First-principles data

tetragonal Sr$_{2}$PbTi$_{3}$O$_{9}$ (space group P4/mmm) was studied in DFT (r2SCAN), where its calculated smallest direct gap equals 2.518 eV.
monoclinic ordered In$_{0.75}$Al$_{0.25}$P (space group Cm) (-2.4% uniaxial strain along [001]) was studied in GW (G0W0@PBE), where its calculated smallest direct gap equals 1.692 eV. Experiment gives In0.75Al0.25P (alloy, P63mc) a band gap of 2.05 eV (nanostructure, 300 K, cathodoluminescence).
Within DFT-PBEsol, trigonal ordered Ga$_{0.5}$Al$_{0.5}$N (space group P3m1) (+1% biaxial strain in the (0001) plane) is found to have a calculated smallest direct gap of 2.749 eV.
Within PBE0@PBE, chalcopyrite AgGaS2 (space group I-42d) (+1% biaxial strain in the (001) plane) is found to have a calculated smallest direct gap of 2.654 eV. As measured, unstrained AgGaS2 (chalcopyrite, I-42d) has a band gap of 2.73 eV (300 K).